Calculated properties

La2Rh4GaSn3 (space group P-4m2, No. 115), neutral Ga-on-La antisite defect (GaLa), 30-atom simulation cell, with respect to the elemental phases by hybrid DFT (HSE06) (remark: doubtful: it includes the strain energy of another functional's geometry) -> formation energy E_f 2.5 eV
Zr4Ni8AlGaSb2 (space group C2/m) by r²SCAN+rVV10 -> DOS within ~0.4 eV of E_F 0.501 states/eV per atom, excess enthalpy over a mechanical mixture of P-3m1 Zr2Ni4GaSb and P-3m1 Zr2Ni4AlSb -0.237 meV atom⁻¹
ordered Sn0.375Si0.625 (space group I-42m, No. 121), Sb-for-Sn substitution (SbSn) (site 2 of 2), 1 out of 15 by DFT (PBEsol) (remark: doubtful) -> substitution energy E_sub 0.7 eV
Mg3Zr4, (101) thin film, ≈9-Å-thick layer, film plane {771} in the underlying cubic frame by vdW-DF3-opt2 -> DOS within ~0.2 eV of E_F 1.113 states/eV per atom
Ti2CO (space group I41/amd, No. 141), (110) slab, 4.5 Å thick layer by DFT (r2SCAN) -> mean distance to the closest neighbouring atom 2.054 Å, film thickness measured between the outermost atomic centers 3.086 Å, separation of the closest pair of atoms 2.022 Å
SrCuTaS4 (space group P21/m, No. 11) by DFT (r2SCAN) -> heat of formation -1.3 eV/atom
Ta3Ag2 (space group I4/mmm, No. 139), (110) slab, 4.7 Å thick layer by hybrid DFT (HSE06) (remark: doubtful: it includes the strain energy of another functional's geometry) -> surface energy 1.9 J/m2
RbMnBr3 (rubidium manganese tribromide) (space group P63/mmc, No. 194) by DFT (r2SCAN) (remark: not the ground state) -> volumetric mass density 3.973 g/cm3, mean distance to the closest neighbouring atom 2.898 Å, cell length a 7.523 Å, cell length c 6.483 Å, average distance between Rb and its 12 nearest neighbours 3.841 Å; vs experiment: density 4 g/cm³ (CsNiCl3 type, X-ray diffraction), a = 7.462, c = 6.543 Å (diffraction)
TaMoIr3Co3 (space group Amm2, No. 38) by DFT (r2SCAN) (remark: doubtful: the cells may be in different spin or electronic states, so their differences needn't come from the stated change) -> volume 13 A^3/atom
Hf3TaS7Se (space group P3m1), neutral S vacancy (site 4 of 7), 36-atom cell, from the pure elements by rVV10 -> formation energy E_f 2.7 eV
HfRhPdSn (space group F-43m, No. 216), neutral vacant Pd site (VPd), 32-atom simulation cell, with respect to the elemental phases by TM (remark: doubtful: it includes the strain energy of another functional's geometry) -> formation energy E_f 1.1 eV
BaLaTe2 (space group R-3m, No. 166), (11-20) slab, 9.3 Å thick layer by DFT (r2SCAN) -> mean distance to the closest neighbouring atom 3.234 Å, film thickness measured between the outermost atomic centers 7.284 Å, separation of the closest pair of atoms 3.109 Å
KBr3 (potassium tribromide) (space group R-3m, No. 166), (11-20) slab, 10.6 Å thick layer by DFT-LDA -> ionization potential 6.4 eV
In4N2PSb (space group Amm2), Sn substituting for Sb, 1 in 4 by DFT (PBEsol) -> DOS within ~0.4 eV of E_F 0.184 states/eV per atom
ordered In0.625Ga0.375P0.75Sb0.25 (space group Fmm2, No. 42), Sn-for-In substitution (SnIn) (next to 4 P), 1 out of 10 by DFT (r2SCAN) (remark: doubtful) -> substitution energy E_sub 1.2 eV
In6NP5 (space group Pmm2), neutral P vacancy (site 3 of 3), 24-atom cell, from the pure elements by DFT (r2SCAN) -> formation energy E_f 2.6 eV